formula; symmetry; case; experimental value; method; volume [Å³/atom]
PaMn2Ge2; I4/mmm; -; -; DFT-r2SCAN; 17.8
YMnTe3; P2/m; -; -; HSE06+D3; 30.6
AgScS2; P3m1; -; -; DFT-r2SCAN; 20.9
Li4Ca7LaNi4N8; P-4; -; -; DFT-r2SCAN; 15.3
MnPd8; I4/mmm; -; -; DFT-r2SCAN; 14.9
CaFeIn3O4; R3m; -; -; DFT-r2SCAN; 18.2
Li2NbN2F; P-3m1; -; -; DFT-HSE06; 9.8
LaBi2ScO6; P-1; -; -; r²SCAN+rVV10; 15.7
Fe9Sn; Cmmm; -; -; DFT-r2SCAN; 12.6
KGdYCl4; P1; -; -; DFT-r2SCAN; 26.7
ZrMnPd6; P4/mmm; -; -; DFT-r2SCAN; 15.5
Sc3AsO6; P-1; -; -; r²SCAN+rVV10; 13.4
CaIr3; P-3m1; -; -; DFT-r2SCAN; 17.2
Fe2Ga2Te5; Cmcm; -; -; r²SCAN+rVV10; 27.2
LaGaO2; P21; nonmagnetic calculation; -; DFT-r2SCAN; 17.7
PdAl2O4; C2/m; -; -; DFT-r2SCAN; 10.3
TaCo; Pm-3m; -; -; DFT-r2SCAN; 14.5
SrCaMoO5; P21/c; -; -; DFT-r2SCAN; 13.2
TiGeF8; R-3; -; -; DFT-r2SCAN; 12.7
BaWS4; I41/a; -; -; r²SCAN+rVV10; 28.2
GeSbSe; P-3m1; -; -; r²SCAN+rVV10; 27.7
SrBiMnFeO5; P4/nmm; -; -; DFT-r2SCAN; 13.1
RbKAg4Te3; C2/m; -; -; r²SCAN+rVV10; 29.0
MgHfAl; Cmcm; -; -; DFT-r2SCAN; 19.8
FeOsO4; Pnc2; -; -; r²SCAN+U; 10.5
YRuGaSb3; P1; nonmagnetic calculation; -; r²SCAN+rVV10; 24.6
MoMn4OsZn2C; Pmmm; -; -; revTPSS; 12.1
MgRu2O5; C2/m; -; -; DFT-r2SCAN; 10.5
BaGa2Si4; Cmc21; nonmagnetic calculation; -; DFT-r2SCAN; 21.4
SrVO3; P63/mmc; -; SrVO3 (Pm-3m): volume = 11.32 Å³/atom (diffraction); DFT-r2SCAN; 11.6
Ir2WO6; P321; -; -; B3LYP; 11.0
V7Cr3B16; Pmm2; -; -; DFT-r2SCAN; 8.0